BaCuZn2 [Cmcm], -0.75% uniaxial strain along [100] by DFT-r2SCAN -> unit-cell edge length a 4.089 Å, b 11.78 Å, cell parameter along the c axis 7.530 Å, crystallographic density D_x 6.075 g cm⁻³, nearest-neighbor distance averaged over all atoms 2.678 Å, d_min(Zn–first shell) 2.515 Å
C2Cl3N [P21/c], at 1.5 GPa by HSE06+BSE -> binding energy of the first direct exciton 1.829 eV, 589 nm refractive index with excitonic contributions included 1.857
barium calcium manganese oxide (BaCaMnO4) [I4mm], uniaxial strain ∥ [001]: +1.5% by DFT-HSE06 (remark: doubtful) -> hole conductivity effective mass (directional harmonic mean) 1.110 m₀
kullerudite (nickel diselenide) by PET-OMat-S (machine-learned potential) -> average volume per atom 18.1 Å³/atom; vs measured: NiSe2 (Pa-3): volume 17.67 Å³/atom (diffraction)
intermetallic IrCo4 [I4/m] by DFT-PBEsol -> theoretical electronic band gap 0.00 eV
Zr2Ti2CN3 [R3m], uniaxial strain ∥ [0001]: +2.4% by DFT-r2SCAN -> unit-cell edge length a 3.134 Å, cell parameter along the c axis 31.50 Å, crystallographic density D_x 6.177 g cm⁻³, nearest-neighbor distance averaged over all atoms 2.205 Å, d_min(Zr–first shell) 2.266 Å, longest Zr bond length in the first coordination shell 2.313 Å
intermetallic Nb5Mn4Co [P4/mmm] by DFT-PBEsol -> magnetic moment per atom 0.16 μ_B/atom
WV2O6 [P42/mnm], -0.75% uniaxial strain along [100] by PET-OMat-S (machine-learned potential) -> total energy per atom referenced to zero strain 0.282 meV atom⁻¹, uniaxial stress (+ tensile, − compressive) -1.076 GPa
yttrium manganese carbide (YMnC) [P42/mmc] by DFT-HSE06 (remark: not the ground state; doubtful) -> average volume per atom 17.2 Å³/atom
InSeBr [P3m1] by LDA (VWN) (remark: doubtful: it includes the strain energy of another functional's geometry) -> energy difference ΔE with respect to the P63mc phase -0.84 meV atom⁻¹
HfVCoSi2 [I-4m2], on the lattice of HfZrCoSi2 by DFT-PBEsol -> magnetic moment per atom 0.55 μ_B/atom
magnesium yttrium rhodium germanide (MgYRh2Ge2) [P-3m1] by DFT-PBEsol -> average volume per atom 17.1 Å³/atom
intermetallic ZrPtAu7 [Imm2] by DFT-HSE06 -> formation energy -0.21 eV atom⁻¹
TmMn2Ge2 [I4/mmm], +3% biaxial strain in the (110) plane by DFT-PBEsol -> ε_⊥ (normal to the (110) plane) -1.357 %
V2Pt3Zn [P4/mmm], +1.6% biaxial strain in the (110) plane by PET-OMat-S (machine-learned potential) -> total energy per atom referenced to zero strain 5.979 meV atom⁻¹, average in-plane stress (σ_xx + σ_yy)/2 (tensile > 0) 4.022 GPa
PbGe2Br6 [C2/m] by rSCAN (remark: doubtful) -> hole conductivity effective mass (directional harmonic mean) 1.085 m₀
Gd2CN2O2 [P-3m1], biaxial ε_∥ = -0.75%, (0001) plane by DFT-r2SCAN -> theoretical electronic band gap 3.99 eV
intermetallic CrCo [Pm-3m] by r²SCAN-L (remark: doubtful) -> average volume per atom 11.4 Å³/atom
intermetallic MnNiAl2 [P4/mmm] by DFT-r2SCAN -> lowest Γ-point phonon frequency excluding acoustic modes (imaginary reported as negative) 177.6 cm^-1
intermetallic WFe2Ni [P4/mmm] by DFT-PBEsol -> unit-cell edge length a 3.609 Å, cell parameter along the c axis 3.517 Å, crystallographic density D_x 12.84 g cm⁻³, nearest-neighbor distance averaged over all atoms 2.519 Å, d_min(Fe–first shell) 2.519 Å, longest Fe bond length in the first coordination shell 2.552 Å
Ir4CuPt3 [Fmm2] by DFT (LDA) -> DOS within ~0.2 eV of E_F 1.274 states/eV per atom
CoFePtNi [P4mm] by rSCAN -> magnetic moment per atom 1.56 μ_B/atom; vs measured: Fe0.25Co0.25Ni0.25Pt0.25 (alloy, Fm-3m): saturation moment per atom 1.464 μB (magnetization isotherm at 50 K)
silver cadmium gallium telluride (AgCd2GaTe4) [I-42m] by DFT-HSE06 -> theoretical electronic band gap 1.40 eV
intermetallic AgAl4 [R-3m], uniaxial strain ∥ [1-100]: -1.2% by DFT-HSE06 -> DOS within ~0.2 eV of E_F 0.255 states/eV per atom, total energy per atom referenced to zero strain 1.260 meV atom⁻¹, uniaxial stress (+ tensile, − compressive) -1.670 GPa